DFT results

Calculations on Sr (Fm-3m) with GGA-PBEsol yield a density of 2.806 g/cm³, a mean distance to the nearest neighbour of 4.186 Å, a lattice constant a of 5.919 Å and a mean distance from the Sr site to its 12 nearest neighbours of 4.186 Å. When it is measured, the density is 2.58 g/cm³ (fcc, 298 K, uncertain) and a = 6.085 Å (α, fcc, 298 K).

Calculations on zinc-blende TaN (F-43m, #216) with r²SCAN yield a density of states within about 0.2 eV of the Fermi level of 0.602 states/eV per atom, a mean Fermi velocity of 4.110 10⁵ m/s, a Drude plasma energy (mean over directions) of 4.834 eV, a resistivity times mean free path, ρλ (mean over directions) of 9.471 10⁻¹⁶ Ω m² and an energy relative to the WC type structure of 521.5 meV/atom.

Calculations on rock-salt BaO (Fm-3m, #225) with HSE06@PBE yield a calculated band gap of 3.37 eV. Experiment gives it a band gap of 4.0 eV (rocksalt).

With r²SCAN, we obtain for LaAuGe (P6<sub>3</sub>mc, #186) (0.5 GPa) a lattice constant a of 4.483 Å, a lattice constant c of 8.197 Å, a density of 9.510 g/cm³, a mean distance to the nearest neighbour of 2.799 Å, a shortest distance from Ge to its first shell of neighbours of 2.602 Å and a longest distance from Ge to its first shell of neighbours of 2.602 Å. As measured, LaAuGe (P63mc) at ambient pressure has a = 4.462, c = 8.161 Å (diffraction).